{"formula": "Li2PdCl6", "sg": "#148", "xc": "hybrid DFT (HSE06)", "calculated minimum direct band gap [eV]": 2.67}
{"formula": "LaGaGeO5", "sg": "#55", "xc": "hybrid DFT (HSE06)", "calculated minimum direct band gap [eV]": 5.13}
{"formula": "chalcopyrite CdSiAs2", "sg": "#122", "xc": "hybrid DFT (HSE06)", "calculated minimum direct band gap [eV]": 1.43, "lab value": "band gap 1.6 eV"}
{"formula": "MnV2O7", "sg": "#12", "xc": "r²SCAN+U", "calculated minimum direct band gap [eV]": 1.24}
{"formula": "SrLa2S3F2", "sg": "#129", "xc": "hybrid DFT (HSE06)", "calculated minimum direct band gap [eV]": 2.43}
{"formula": "K2PtF6", "sg": "#84", "xc": "r²SCAN+rVV10", "calculated minimum direct band gap [eV]": 3.32}
{"formula": "Rb2BaH4", "sg": "#122", "xc": "hybrid DFT (HSE06)", "calculated minimum direct band gap [eV]": 3.94}
{"formula": "calcite-type GaBO3", "sg": "#167", "xc": "hybrid DFT (HSE06)", "calculated minimum direct band gap [eV]": 6.26}
{"formula": "KYS2", "sg": "#166", "xc": "hybrid DFT (HSE06)", "calculated minimum direct band gap [eV]": 4.07}
{"formula": "NaTlF4", "sg": "#123", "xc": "hybrid DFT (HSE06)", "calculated minimum direct band gap [eV]": 4.10}
{"formula": "TlGaSe2", "sg": "I-4m2", "xc": "HSE06+D3", "calculated minimum direct band gap [eV]": 1.82, "ρ_calc [g/cm³]": 7.17, "energy above the convex hull of competing phases [meV/atom]": 50, "lab value": "TlGaSe2 (C2/c): density 6.34 g/cm³ (single crystal, 293 K)"}
{"formula": "Cs3AcAsO3(AsO4)", "sg": "#156", "xc": "hybrid DFT (HSE06)", "calculated minimum direct band gap [eV]": 5.26}
{"formula": "Bi2Zr2S7", "sg": "R-3m", "xc": "hybrid DFT (HSE06)", "calculated minimum direct band gap [eV]": 1.55}
{"formula": "Pt2Sc2O7", "sg": "#227", "xc": "DFT (r2SCAN)", "calculated minimum direct band gap [eV]": 2.64}
{"formula": "Ba3SiO5", "sg": "#140", "xc": "hybrid DFT (HSE06)", "calculated minimum direct band gap [eV]": 5.04}
{"formula": "rock-salt RbH", "sg": "#225", "xc": "hybrid DFT (HSE06)", "calculated minimum direct band gap [eV]": 3.90, "lab value": "band gap 4.91 eV (powder, optical transmission)"}